Simulation summary

Compound & Space group & Case & experiment & Method & Remark & Result \\
\hline
CaPt & P213, No. 198 & - & - & GGA-PBEsol & - & mean atomic volume 20.9 Å3/atom \\
SiC & P63/mmc, No. 194 & - & SiC (R3m): volume 10.33 Å³/atom (diffraction) & non-SCC DFTB (tight binding) & - & mean atomic volume 11.5 Å3/atom \\
AlCd2 & I4/mmm, No. 139 & - & - & r²SCAN & - & D(E) averaged from about 0.2 eV below to about 0.2 eV above EF 0.273 states/eV per atom; average electron speed at the Fermi level 13.42 10⁵ m/s \\
HfNbCN & R3m & - & - & r²SCAN & - & D(E) averaged from about 0.2 eV below to about 0.2 eV above EF 0.326 states/eV per atom; average electron speed at the Fermi level 6.803 10⁵ m/s \\
Hf2ZrNbO8 & Pmm2, No. 25 & +1% uniaxial strain along [100] & - & GGA-PBE & doubtful & D(E) averaged from about 0.4 eV below to about 0.4 eV above EF 0.257 states/eV per atom \\
ordered NaTa0.5Nb0.5O3 & Fm-3m, No. 225 & - & - & GGA-PBEsol & - & formation energy from the elements -2.65 eV/atom \\
CrOI & - & 2D form & - & MACE-MPA-0 (machine-learned potential) & not the ground state & lowest optical phonon frequency at Γ (imaginary shown as negative) 40.53 cm-1 \\
ordered Sn0.375Ge0.625Se0.875Te0.125 & Pm, No. 6 & +1.8% shear strain between [100] and [010] & - & rev-vdW-DF2 & - & mean nearest-neighbour distance 2.648 angstrom; shortest Se–X distance (X in the first shell) 2.555 angstrom; longest Se bond length in the first coordination shell 2.824 angstrom \\
Ta3CN2 & Cm, No. 8 & - & - & PET-OMat-S (machine-learned potential) & - & total-energy difference E − E(ordered Amm2) 0.144 meV per atom \\
PtCuAl & P3m1, No. 156 & - & - & GGA-PBEsol & - & mean atomic volume 13.9 Å3/atom \\
Hf3Sn3N8 & R-3m, No. 166 & +1% biaxial strain in the (11-20) plane & - & GGA-PBE & - & mean atomic volume 13.8 Å3/atom \\
BiNbS2Se2 & P3m1, No. 156 & - & - & PBE+D3(BJ) & - & ρ_calc 6.536 g/cm^3; mean nearest-neighbour distance 2.662 angstrom; a 3.497 angstrom; cell parameter along the c axis 12.57 angstrom; mean Bi-site bond distance (CN = 6) 2.837 angstrom \\